Within PBE, orthorhombic Li4ZrS3O in Cmc2_1, orthorhombic (-0.8% uniaxial strain along [100]) is found to have a cell parameter a of 9.697 angstrom, a b-axis length of 8.824 angstrom, a lattice parameter c of 7.432 angstrom, a density of 2.414 g/cc, a ⟨dNN⟩ of 2.158 angstrom and a shortest O nearest-neighbour distance of 1.971 angstrom.
ZrMoN2 in R-3m was studied in PBEsol, where its mean density of states in a window of roughly ±0.2 eV centred on EF equals 0.544 states/eV per atom and its mean Fermi speed equals 4.817 10⁵ m/s.
orthorhombic ordered Ge0.75Si0.25 in Pmn2_1, orthorhombic (+1.5% uniaxial strain along [001]) was studied in Tersoff (force field), where its atomic volume equals 22.1 A^3/atom.
Within r2SCAN, hexagonal TiC in P6_3mc, hexagonal is found to have an atomic volume of 11.9 A^3/atom. When TiC (Fm-3m) is measured, the volume is 10.13 Å³/atom (diffraction).